{"formula": "anatase HfO₂", "sg": "I4₁/amd", "experimental value": "HfO2 (phase not stated): band gap 6.0 eV", "xc": "TASK", "computed VBM–CBM gap [eV]": 5.82}
{"formula": "NbTiSiGe", "sg": "Pmmm", "xc": "optB88-vdW", "computed VBM–CBM gap [eV]": 0.00}
{"formula": "SnSb₂S₂Te₂", "case": "sheet, in-plane εxx = εyy = +0.5%", "xc": "PBE", "computed VBM–CBM gap [eV]": 0.43}
{"formula": "PtPd2Ni3Si3", "sg": "Amm2", "case": "+1.12% shear strain between [010] and [001]", "xc": "RPBE", "computed VBM–CBM gap [eV]": 0.00}
{"formula": "K3ClBr2", "sg": "P3m1", "case": "P3m1 order with 31% unlike pairs", "xc": "HSE06@PBE", "computed VBM–CBM gap [eV]": 5.54}
{"formula": "Sr₂ZrTiO₆", "sg": "P4/mcc", "case": "+3% (001) biaxial strain, out-of-plane dimension fixed", "xc": "optB88-vdW", "computed VBM–CBM gap [eV]": 2.33}
{"formula": "ordered Sn₀.₇₅Ge₀.₂₅O", "sg": "Cm", "case": "uniaxial [001] strain of +2%, laterally clamped", "xc": "HSE06@PBE", "computed VBM–CBM gap [eV]": 1.10}
{"formula": "CaPbSe₂", "sg": "P4/mmm", "xc": "revPBE", "computed VBM–CBM gap [eV]": 0.86}
{"formula": "ordered Ge₀.₂₅Si₀.₇₅O₂", "sg": "Cmmm", "case": "+3% (001) biaxial strain, out-of-plane dimension fixed", "xc": "HSE06@PBE", "computed VBM–CBM gap [eV]": 5.28}
{"formula": "BiSbTe₃", "case": "sheet", "xc": "HSE06@PBE", "computed VBM–CBM gap [eV]": 1.12}
{"formula": "Pb₂Nb₂O₇ pyrochlore", "case": "under biaxial strain of -0.8% in the (001) plane", "xc": "HSE06@PBE", "computed VBM–CBM gap [eV]": 2.48}
{"formula": "delta′-NbN", "sg": "P6₃/mmc", "case": "uniaxial [0001] strain of +3%, laterally clamped", "experimental value": "unstrained NbN (δ, cubic, Fm-3m): band gap 0 eV (a metal, no gap)", "xc": "r2SCAN", "computed VBM–CBM gap [eV]": 0.00}
{"formula": "ordered MoSe₀.₂₅Te₁.₇₅", "sg": "Pm", "case": "under biaxial strain of +3% in the (001) plane", "xc": "GLLB-SC", "computed VBM–CBM gap [eV]": 0.58}
{"formula": "BaTi₂O₅", "sg": "C2/m", "case": "under biaxial strain of -3% in the (001) plane", "experimental value": "BaTi2O5 (C2): optical gap 3.4 eV (roughly, at an unstated temperature, from the optical absorption edge, on a single crystal)", "xc": "PBE", "computed VBM–CBM gap [eV]": 1.92}
{"formula": "Ca₂MgPbGe₂", "sg": "P-4m2", "case": "under biaxial strain of -1.2% in the (110) plane", "xc": "PBE", "computed VBM–CBM gap [eV]": 0.00}
{"formula": "ordered CdS₀.₅Se₀.₅", "sg": "Cm", "case": "+1% (100) biaxial strain, out-of-plane dimension fixed", "xc": "PBE0", "computed VBM–CBM gap [eV]": 2.30}
{"formula": "HfSnSi2O8", "sg": "P3", "case": "at 4 GPa", "xc": "HSE06@PBE", "computed VBM–CBM gap [eV]": 5.37}
{"formula": "LaLuCO", "sg": "R3m", "case": "uniaxial [0001] strain of -1.5%", "xc": "PBEsol", "computed VBM–CBM gap [eV]": 0.00}
{"formula": "K₂TaNbO₆", "sg": "Pm", "experimental value": "KTa0.5Nb0.5O3 (alloy): band gap 3.6 eV", "xc": "HSE03", "computed VBM–CBM gap [eV]": 3.07}
{"formula": "AlF3", "sg": "Pm-3m", "case": "-0.75% biaxial strain in the (111) plane", "experimental value": "unstrained AlF3 (R-3c): band gap 11.0 eV (approximate value)", "xc": "HSE06@PBE", "computed VBM–CBM gap [eV]": 10.04}
{"formula": "Zn₄SSe₂Te", "sg": "Pm", "xc": "HSEsol", "computed VBM–CBM gap [eV]": 1.91}
{"formula": "O3-NaScO₂", "case": "under biaxial strain of +4.5% in the (0001) plane", "xc": "GW (G0W0@PBE)", "computed VBM–CBM gap [eV]": 6.25}
{"formula": "β-Si₃N₄", "case": "P63/m before relaxation", "experimental value": "Si3N4 (amorphous): band gap 5.0 eV (298 K)", "xc": "HSEsol", "computed VBM–CBM gap [eV]": 5.66}
{"formula": "antifluorite Be₂C", "case": "+2.4% (110) biaxial strain, out-of-plane dimension fixed", "xc": "r2SCAN", "computed VBM–CBM gap [eV]": 1.29}
{"formula": "GeSb₂Se₄", "sg": "R3m", "xc": "r2SCAN+rVV10", "computed VBM–CBM gap [eV]": 0.27}
{"formula": "PbF2", "sg": "P41212", "experimental value": "PbF2 (CaF2 type, Fm-3m): band gap 5.0 eV (approximate)", "xc": "HSE06@PBE", "computed VBM–CBM gap [eV]": 5.40}
{"formula": "ZrSSe", "case": "sheet", "xc": "HSE03", "computed VBM–CBM gap [eV]": 1.14}
{"formula": "InCrO₃", "sg": "R3c", "xc": "r2SCAN", "computed VBM–CBM gap [eV]": 1.86}
{"formula": "GaAl2N3", "sg": "P-3m1", "case": "+1.2% biaxial strain in the (10-10) plane", "experimental value": "GaAl2N3 (alloy, P63mc): band gap 4.87 eV (film, optical transmittance and reflectance)", "xc": "HSE06@PBE", "computed VBM–CBM gap [eV]": 3.86}
{"formula": "Al₄GaP₄Sb", "sg": "Cm", "case": "under biaxial strain of -3% in the (001) plane", "xc": "PBE", "computed VBM–CBM gap [eV]": 0.29}
{"formula": "SnSiO4", "sg": "Cmmm", "case": "at 2 GPa", "xc": "HSE06", "computed VBM–CBM gap [eV]": 3.75}
{"formula": "V₂STe₂", "sg": "P3m1", "xc": "HSE06", "computed VBM–CBM gap [eV]": 0.00}